With PBEsol, we obtain for cubic Be$_4$TiV (F$\bar{4}$3m) (+1.6% biaxial strain in the (110) plane) a volume per atom of 11 A^3/atom.
With LDA, we obtain for trigonal Al$_3$NSb$_2$ (P3m1) a volume per atom of 22 A^3/atom.
Calculations on B1 lithium chloride with SCAN yield a volume per atom of 17 A^3/atom. Measurements on LiCl (Fm-3m) find a volume of 17.00 Å³/atom (diffraction).
Calculations on cubic potassium metaarsenate (KAsO$_3$) (Fd$\bar{3}$m) (at 4 GPa) with PET-OMat-S (machine-learned potential) yield a volume per atom of 12 A^3/atom. As measured, KAsO3 (P21/c) at ambient pressure has a volume of 17.39 Å³/atom (300 K, diffraction).
With EAM (force field), we obtain for alpha-titanium (P6$_3$/mmc) a volume per atom of 18 A^3/atom. When Ti (P63/mmc) is measured, the volume is 17.64 Å³/atom (diffraction).
Calculations on rhombohedral Cd$_2$SeTe (R$\bar{3}$m) with PET-OMAD-S (machine-learned potential) yield a volume per atom of 25 A^3/atom.
With PET-OMat-S (machine-learned potential), we obtain for trigonal MgCdS$_2$ (P3m1) (+1.5% uniaxial strain along [11-20]) a volume per atom of 25 A^3/atom.
Calculations on Mg2C (Fm-3m) (-3.6% uniaxial strain along [001]) with r²SCAN+D4 yield a volume per atom of 13 A^3/atom.
With PBE, we obtain for FeTaO4 (F222) a volume per atom of 13 A^3/atom.
With LDA, we obtain for Hf2GeSiO8 (I-4) a volume per atom of 10 A^3/atom.
Calculations on tetragonal Pb$_3$Ti$_2$O$_7$ (I4/mmm) with SevenNet-l3i5 (machine-learned potential) yield a volume per atom of 14 A^3/atom.
With LDA, we obtain for tetragonal nickel disilicide (NiSi$_2$) (I4/mmm) a volume per atom of 12 A^3/atom. In experiments on NiSi2 (Fm-3m), the volume is 13.17 Å³/atom (diffraction).
Calculations on orthorhombic Ru$_2$IrCuAl$_4$ (Pmmm) (+0.75% biaxial strain in the (100) plane) with PBE yield a volume per atom of 14 A^3/atom.
With PBEsol, we obtain for CrTiHfN3 (I4mm) a volume per atom of 10 A^3/atom.
Calculations on tetragonal Ga$_5$P$_2$As$_2$Sb (I$\bar{4}$m2) (+2.4% biaxial strain in the (001) plane) with PET-OMAD-S (machine-learned potential) yield a volume per atom of 23 A^3/atom.
With LDA, we obtain for ZrTi3Si4 (Pm) a volume per atom of 15 A^3/atom.
With EAM (force field), we obtain for PdCoNi6 (R-3m) (at 5 GPa) a volume per atom of 11 A^3/atom.
With SevenNet-0 (machine-learned potential), we obtain for rhombohedral Li$_2$SbNbO$_6$ (R3) a volume per atom of 11 A^3/atom.
With PBEsol, we obtain for monoclinic InAlSb$_2$ (Cm) (+1% uniaxial strain along [010]) a volume per atom of 25 A^3/atom.
With PBE, we obtain for tetragonal TiVO$_4$ (I$\bar{4}$m2) (at 12 GPa) a volume per atom of 11 A^3/atom.
Calculations on trigonal In$_2$CS (P3m1) with LDA yield a volume per atom of 20 A^3/atom.
Calculations on hexagonal ZrSiC$_2$ (P6$_3$mc) (-2% biaxial strain in the (10-10) plane) with PET-OMat-S (machine-learned potential) yield a volume per atom of 13 A^3/atom.
With PBE, we obtain for tetragonal Sr$_2$HfZrO$_6$ (P4/mbm) a volume per atom of 14 A^3/atom.
Calculations on SnGe3 (P63mc) (-1.5% uniaxial strain along [0001]) with r2SCAN yield a volume per atom of 26 A^3/atom.
With r²SCAN+D3(BJ), we obtain for trigonal Sn$_2$SSe$_3$ (P$\bar{3}$m1) (P-3m1 order with 25% unlike pairs) a volume per atom of 25 A^3/atom.
With EAM (force field), we obtain for Ti2Co3Al3 (P-4m2) a volume per atom of 15 A^3/atom.
Calculations on wurtzite BeTe (P63mc) (+0.75% biaxial strain in the (0001) plane) with RPBE yield a volume per atom of 24 A^3/atom.
With GFN1-xTB (tight binding), we obtain for tetragonal SnSi$_3$ (P$\bar{4}$m2) (+1.5% biaxial strain in the (001) plane) a volume per atom of 24 A^3/atom.
Calculations on trigonal Al$_2$AsSb (P3m1) with LDA yield a volume per atom of 26 A^3/atom.
Calculations on rhombohedral Cs$_2$TeBr$_3$I$_3$ (R3m) with PBEsol yield a volume per atom of 40 A^3/atom.
Calculations on Ruddlesden-Popper distrontium titanate with PBE yield a volume per atom of 14 A^3/atom. In the lab, it shows a volume of 13.58 Å³/atom (diffraction).
Calculations on GdScS3 (Pnma) with PBE+U yield a volume per atom of 22 A^3/atom. When it is measured, the volume is 21.24 Å³/atom (diffraction).